Within PBE, Zn4SnSiO8 [I-4] (remark: doubtful) is found to have a hole mass (harmonic mean over directions) of 3.163 m_e.

Within PBEsol, tantalum tungsten molybdenum phosphide (Ta2WMoP4) [Pmm2] is found to have a formation energy of -0.81 eV per atom.

scandium bismuth iron oxide (ScBi2FeO6) [R3] was studied in SevenNet-0 (machine-learned potential), where its elastic constant C44 equals 37.65 GPa, its Poisson's ratio (Hill average) equals 0.286, its longitudinal speed of sound in a polycrystal equals 4.174 km/s, its transverse speed of sound in a polycrystal equals 2.284 km/s and its elastic Debye temperature equals 318.8 K.

Within PBEsol, PdSeS [P2_1/c] (-1.6% (010) biaxial strain) is found to have an energy relative to the unstrained cell of 5.135 meV/atom and a mean in-plane stress, positive in tension of -2.476 GPa.

Within PBEsol, hafnium tin oxide (Hf3SnO8) [C222] is found to have a formation energy of -3.15 eV per atom.

Te2V2O9 [Fdd2] was studied in PBEsol (remark: doubtful), where its hole mass (harmonic mean over directions) equals 2.728 m_e.

Within PBE0@PBE, In2Ga2Se3Te [P3m1] is found to have a calculated smallest direct gap of 1.529 eV.

hafnium tin oxide (HfSnO4) [P2_12_12] was studied in r2SCAN (remark: doubtful: it includes the strain energy of another functional's geometry), where its formation energy equals -2.88 eV per atom.

Fe3In2 [R-3m] was studied in PBEsol, where its volume equals 15.2 Å³ per atom.

ordered Mg0.25Zn0.75O [Cm] (+4.5% (001) biaxial strain) was studied in PBE0@PBE, where its calculated smallest direct gap equals 3.380 eV. Measurements on Mg0.25Zn0.75O (alloy, wurtzite, P63mc) find a band gap of 3.8 eV (film, 300 K, optical absorption).

Within PBEsol, a two-dimensional crystal of cadmium sulfide (CdS) is found to have a mean distance to the nearest neighbour of 2.655 Å, a height between the outermost atoms of 3.006 Å, a lattice constant a of 3.725 Å and a mean distance from the Cd site to its 3 nearest neighbours of 2.656 Å.

barium zirconium titanium oxide (Ba3ZrTi2O9) [P4/mmm] (+4.5% shear deformation between [110] and [001]) was studied in PBEsol, where its calculated band gap equals 1.73 eV.

A two-dimensional crystal of InSbS3 was studied in revTPSS, where its ionization energy equals 6.03 eV.

ordered GaP0.5As0.5 [P3m1] (-1% (10-10) biaxial strain) was studied in PBEsol, where its energy relative to the unstrained cell equals 2.449 meV/atom and its mean in-plane stress, positive in tension equals -1.734 GPa.

Within PBE+U, a two-dimensional crystal of VSSe (-0.5% in-plane biaxial strain) (remark: doubtful) is found to have an ionization energy of 6.31 eV.

Within MACE-MPA-0 (machine-learned potential), the Sr-Mg compound SrMg3 [P6_3/mmc] (+0.75% (0001) biaxial strain) is found to have an energy relative to the unstrained cell of 0.345 meV/atom and a mean in-plane stress, positive in tension of 0.243 GPa.